Calculated properties

| Compound | Symmetry | System | Method | Remark | Result | measured |
|---|---|---|---|---|---|---|
| W2P3 | P63/mmc | - | r²SCAN+D3(BJ) | without LO-TO splitting | top zone-centre optical mode 401 cm-1 | - |
| strontium magnesium silicide SrMg2Si2 | I4/mmm, #139 | lattice fixed to that of BaMg2Si2 | HISS+SOC | - | theoretical band gap 0.00 eV | - |
| V4Pt intermetallic | R-3m, #166 | - | MS1 | - | electronic DOS in a window of about ±0.2 eV centered on the Fermi energy 0.949 states/eV per atom | - |
| ZnCd2C3N6 | C2/m | +1% biaxial strain in the (010) plane | DD-RSH-CAM | - | theoretical minimum direct energy gap 4.649 eV | - |
| cubic antiperovskite Sr3SnO | - | - | r2SCAN meta-GGA | - | Poisson's ratio from the Hill-averaged bulk and shear moduli 0.181; v_L (polycrystal) 4.585 km/s; S-wave velocity of the polycrystalline material 2.861 km/s; θ_D from elastic constants 311.5 K | - |
| silver scandium indium telluride Ag3ScIn2Te6 | C2, #5 | - | r2SCAN meta-GGA | - | average volume per atom 34.0 Å^3/atom | - |
| CdSiO3 | Ibam, #72 | - | WC | - | theoretical band gap 2.54 eV | CdSiO3 (P21/c): band gap = 5.1 eV (powder, 10 K, synchrotron UV-VUV luminescence excitation edge) |
| BaMgN4 | C2 | - | HSE06 hybrid DFT | - | theoretical band gap 0.00 eV | - |
| Al3Ni2 intermetallic | Immm, #71 | under biaxial strain of -1% in the (100) plane | HSE06 hybrid DFT | doubtful: it relaxed to a cell whose proportions differ from the given one's by over 8% | average volume per atom 13.2 Å^3/atom | - |
| CoGaSn intermetallic | F-43m, #216 | - | DFT (PBEsol) | - | average volume per atom 16.7 Å^3/atom | - |
| ordered PdIn0.25Ga0.75Sn | P-43m, #215 | - | HSE06 hybrid DFT | - | average volume per atom 20.5 Å^3/atom | - |
| Zr4W | I4/m | - | rev-vdW-DF2 | - | electronic DOS in a window of about ±0.2 eV centered on the Fermi energy 1.255 states/eV per atom | - |
| ScPt2Al intermetallic | P63/mmc, #194 | - | HSE06 hybrid DFT | - | electronic DOS in a window of about ±0.2 eV centered on the Fermi energy 0.495 states/eV per atom | - |
| Ta3Ru4Al intermetallic | Cmmm, #65 | - | SevenNet-0 (machine-learned potential) | without LO-TO splitting | top zone-centre optical mode 268 cm-1 | - |
| PbCd2Se2S | Cm, #8 | - | DFT-LDA | doubtful: it includes the strain energy of another functional's geometry | enthalpy of formation -0.44 eV atom⁻¹ | - |
| calcium rhodium nickel germanide CaRhNiGe2 | I-4m2, #119 | lattice fixed to that of CaRhNiSi2 | HSE06 hybrid DFT | without LO-TO splitting | top zone-centre optical mode 300 cm-1 | - |